Calculated properties

## Bi4Pd5CoSe4 [C2]
r2SCAN results
D_calc: 9.42 g cm⁻³
decomposition energy (negative if stable): 47 meV atom⁻¹
E_coh: 3.49 eV per atom
DOS at EF: 0.28 per eV per atom

## Zn3InAlN4 [P21/c]
r2SCAN results
D_calc: 6.29 g cm⁻³
decomposition energy (negative if stable): 51 meV atom⁻¹
E_coh: 3.63 eV per atom

## SrSiAs2 [I-42d]
r2SCAN results
net spin moment: 0.00 μB/atom

## Sn2AlMn12Nb3Ti6 [P-3m1]
r2SCAN results
elastic shear modulus: 69 GPa
tensile modulus: 158 GPa

## NiFeSi [F-43m]
r2SCAN results
formation energy: -0.17 eV per atom

## CoMn3ZrSc [Cm]
r2SCAN results
remark: the magnetic order is undecided
maximum local moment m_max: 3.13 Bohr magnetons
saturation magnetic polarisation Js: 0.30 T
modulus of the electron spin polarization P(EF): 7 %
lowest energy among non-FM spin configurations, referenced to FM: -31 meV per magnetic atom

## TiIn2CaO6 [R3]
r2SCAN results
net spin moment: 0.00 μB/atom

## Cd2SrO3 [C2/m]
r2SCAN results
bulk modulus: 124 GPa

## Au6AgBa2 [C2]
r2SCAN results
D_calc: 11.74 g cm⁻³
decomposition energy (negative if stable): 17 meV atom⁻¹
E_coh: 3.62 eV per atom
DOS at EF: 0.25 per eV per atom

## ZnYAsO [P4/nmm]
r²SCAN+rVV10 results
D_calc: 6.00 g cm⁻³
E_coh: 5.05 eV per atom

## Bi2Cu4O [Cmcm]
r²SCAN+rVV10 results
formation energy: -0.18 eV per atom

## Mg2NF [R-3m]
r2SCAN results
cell volume per atom: 11.0 Å^3/atom
measured: Mg2NF (I41/amd): volume 11.00 Å³/atom (diffraction)

## In3SnGeSbAs2 [R3m]
r2SCAN results
formation energy: -0.22 eV per atom

## CaBaSi [Pnma]
r²SCAN+rVV10 results
net spin moment: 0.00 μB/atom

## AuCoCuSe3 [Pca2_1]
r²SCAN+rVV10 results
formation energy: -0.18 eV per atom

## MoW2N6 [P-62m]
r2SCAN results
formation energy: -0.38 eV per atom

## ZrGe2N4 [Pm]
PET-MAD, harmonic, on a structure that the potential relaxed and DFT didn't results
frequency of the softest zone-centre optic mode with a machine-learning interatomic potential (negative when imaginary): 33 1/cm
maximum phonon frequency at Γ from a machine-learned interatomic potential (no NAC): 896 1/cm
MLIP-predicted frequency of the softest cell-doubling mode (negative for an unstable mode): 17 1/cm
frequency of the most unstable phonon mode with a machine-learned interatomic potential (negative, or 0 if all modes are stable): 0 1/cm
highest phonon wavenumber calculated with a machine-learning force field: 913 1/cm
⟨ωph⟩ (ML potential): 433 1/cm

## CuSiO [C222]
r2SCAN results
formation energy: -1.45 eV per atom

## Li3O [P-3m1]
r2SCAN results
formation energy: -1.38 eV per atom

## Al4LaSi3 [P-1]
r2SCAN results
cell volume per atom: 20.7 Å^3/atom

## K2OsNbO6 [Fm-3m]
r²SCAN+rVV10 results
formation energy: -2.19 eV per atom

## Ru2LuSi2 [I4/mmm]
r2SCAN results
formation energy: -0.93 eV per atom

## Fe6W5Ti2 [R-3m]
LDA results
cell volume per atom: 12.7 Å^3/atom

## Sc2Nb3Mn9Al [Imma]
PBEsol results
elastic shear modulus: 68 GPa
tensile modulus: 183 GPa